* Cd3HgTe4 (Amm2, #38), (0 0 1) face: r2SCAN+rVV10 specific surface energy 0.3 J m-2
* Hg2MgK2S4 (Ibam, #72): r2SCAN+rVV10 volume per atom 25 Å³ per atom
* ReW2Ca2TlO12 (C2/c, #15): r²SCAN incompressibility 50 GPa
* PdK2Sb2 (Cmcm, #63), (0 2 1) face: r2SCAN+rVV10 workfunction 3.0 eV
* SnNi4Ge (Pmn21, #31), slab: large: r²SCAN (remark: +0.57 eV on another face) E_ads(H) − E_ads(Cl) (r2SCAN) 0.78 eV
* Cr2AgF7 (P-1, #2): r²SCAN formation energy from the elements -2.7 eV atom⁻¹
* TiGdNaO4 (Pbcm, #57), (1 0 0) face: r²SCAN ionization potential (IP) 5.1 eV
* CaSrSi (Pnma, #62): r2SCAN+rVV10 incompressibility 38 GPa
* Bi3GaO6 (Cmc21): r²SCAN net spin moment 0.0 μB/atom
* Mo3TiC3 (Pmma, #51): r²SCAN incompressibility 299 GPa
* GaInRbCsO4 (I-4, #82), Zn dopant on a Ga site: derived from HSE06, and from the study of a defect (r2SCAN, against HSE06's band edges, with one trapped carrier's self-interaction removed) ΔE between dopant acceptor level E_A and nearest band edge 1.68 eV
* B6N5 (P21/c): HISS theoretical electronic band gap at the HISS level 0.87 eV, theoretical E_g^dir − E_g (HISS) 0.26 eV
* ZnTiB2O6 (R-3, #148): r²SCAN formation energy from the elements -2.6 eV atom⁻¹
* Zr3N4 (Pnma, #62): r²SCAN G 96.6 GPa, elastic modulus (E) 250 GPa; vs measured: Zr3N4 (Pnma): Young's modulus 171.5 GPa (film, mean of five paired hardness and modulus readings)
* GaFe3La2Ba4O12F2 (Pmma, #51): r2SCAN+U incompressibility 122 GPa
* HfGe8Si3Se24 (P1, #1), (1 0 -1) face: r2SCAN+rVV10 (remark: may be polar) specific surface energy 0.6 J m-2